Computed values

Calculations on tetragonal Cs2UI2Br4 in No. 139 with HSE06 yield a largest local magnetic moment (spin contribution) of 1.980 μB.
Calculations on a neutral H vacancy in orthorhombic KH2N in No. 18 (32 atoms per supercell) with r2SCAN (remark: doubtful: the result may have an error that comes from the set-up or the analysis) yield a largest local magnetic moment (spin contribution) of 0.294 μB.
Calculations on a (100)-oriented surface of tetragonal Cs2CuMnCl6 in No. 139 (film thickness 10.8 Å) with PBEsol yield a largest local magnetic moment (spin contribution) of 3.855 μB.
Calculations on Ta replacing Sc in thortveitite (Sc2Si2O7) in No. 12 (substituted fraction x = 1/6) with r2SCAN (remark: doubtful) yield a largest local magnetic moment (spin contribution) of 0.979 μB.
With HSE06, we obtain for BaOsCoO6 in P312 a largest local magnetic moment (spin contribution) of 0.523 μB.
With PBEsol+SOC, we obtain for rhombohedral CrGaB2O6 in No. 148 a largest local magnetic moment (spin contribution) of 2.815 μB and a largest absolute orbital contribution to an atom's magnetic moment of 0.032 μB.
With TASK, we obtain for monoclinic RbCrSnSe4 in No. 6 a largest local magnetic moment (spin contribution) of 3.459 μB.
Calculations on Zn17BS18 in R3m with PBEsol (remark: doubtful: the moment doesn't fit the electron count, so bands are partly filled on this k-mesh) yield a largest local magnetic moment (spin contribution) of 0.073 μB.
With WC, we obtain for orthorhombic VSe in No. 63 a largest local magnetic moment (spin contribution) of 2.194 μB.
With PBEsol+SOC, we obtain for orthorhombic CsKNiCl5 in No. 44 a largest local magnetic moment (spin contribution) of 0.652 μB and a largest absolute orbital contribution to an atom's magnetic moment of 0.018 μB.
Calculations on a (100)-oriented surface of tetragonal MnNiCu2 in No. 119 (film thickness 5.4 Å) with r2SCAN yield a largest local magnetic moment (spin contribution) of 4.223 μB.
Calculations on triclinic Ba2LaRuO6 in No. 2 with HISS (remark: not the ground state; doubtful: differences from other cells or methods may come from unequal k-meshes, smearings or other settings) yield a largest local magnetic moment (spin contribution) of 1.975 μB. When it is measured, the ordered moment is 1.96 μB (powder, for Ru, neutron diffraction).
With r2SCAN+D3(BJ), we obtain for Ge replacing O (2-fold site) in monoclinic ZnMoO4 in No. 13 (Ge doping level: 6.25%) (remark: doubtful: differences from other cells or methods may come from unequal k-meshes, smearings or other settings) a largest local magnetic moment (spin contribution) of 1.096 μB.
Calculations on Pb3Mn3P2TeO14 in P321 with r2SCAN+rVV10 (remark: not the ground state) yield a largest local magnetic moment (spin contribution) of 4.233 μB.
Calculations on P replacing N in orthorhombic NiCN2 in No. 63 (substituted fraction x = 1/16) with r2SCAN yield a largest local magnetic moment (spin contribution) of 1.541 μB.
Calculations on Se substituting for Ga in wolframite-type GaTaO4 in P2/c (1 in 4) with BEEF-vdW (remark: doubtful: differences from other cells or methods may come from unequal k-meshes, smearings or other settings) yield a largest local magnetic moment (spin contribution) of 0.464 μB.
Calculations on a neutral Ag-on-Fe antisite in hexagonal AgCuFe2O4 in No. 187 (32 atoms per supercell) with r2SCAN+rVV10 yield a largest local magnetic moment (spin contribution) of 4.048 μB.
Calculations on monoclinic ZrVSi2O7 in No. 5 with PBEsol yield a largest local magnetic moment (spin contribution) of 2.497 μB.
With HSE06, we obtain for the (010) surface of Na3SbCo2O6 in C2/m (4.5 Å film) a largest local magnetic moment (spin contribution) of 2.559 μB.
With HSE06, we obtain for S replacing O (site 2 of 2) in orthorhombic CrO2 in No. 62 (S doping level: 12.5%) a largest local magnetic moment (spin contribution) of 2.585 μB.
With r2SCAN+rVV10, we obtain for low-temperature orthorhombic La2NiO4 a largest local magnetic moment (spin contribution) of 1.660 μB. In the lab, it shows an ordered moment of 1.7 μB (for Ni, roughly, by neutron diffraction).
Calculations on orthorhombic Cs2IrOCl5 in No. 63 with HISS yield a largest local magnetic moment (spin contribution) of 0.897 μB.
With r2SCAN, we obtain for orthorhombic Na2FeSe2 in No. 72 (remark: not the ground state) a largest local magnetic moment (spin contribution) of 3.398 μB.
Calculations on a (11-20)-oriented surface of rhombohedral FrOsF6 in No. 148 (film thickness 12.1 Å) with r2SCAN+D3(BJ)-ATM yield a largest local magnetic moment (spin contribution) of 1.670 μB.